Cd4MgSe4Te [Imm2] was studied in PET-OMat-S (machine-learned potential), where its mean atomic volume equals 31 Å3/atom.
Within PET-MAD-S 1.6 (machine-learned potential), Li2AgCu2 [I4/mmm] is found to have a mean atomic volume of 13 Å3/atom.
Hf4SnPbAs6 [I-42m] (+0.8% (100) biaxial strain) was studied in PBEsol, where its mean atomic volume equals 20 Å3/atom.
HgSn [Pm-3m] was studied in HSE06, where its mean atomic volume equals 26 Å3/atom.
Within SevenNet-0 (machine-learned potential), ScMo2Al4 [I4/mmm] is found to have a mean atomic volume of 17 Å3/atom.
Ge3C [R-3m] (+2.4% (0001) biaxial strain) was studied in PBEsol, where its mean atomic volume equals 18 Å3/atom.
Within rSCAN, RhPt [R-3m] is found to have a mean atomic volume of 15 Å3/atom.
Experiment gives Cu2HgGeS4 (I-42m) a volume of 19.84 Å³/atom (diffraction). Within MS2, stannite-type Cu2HgGeS4 is found to have a mean atomic volume of 20 Å3/atom.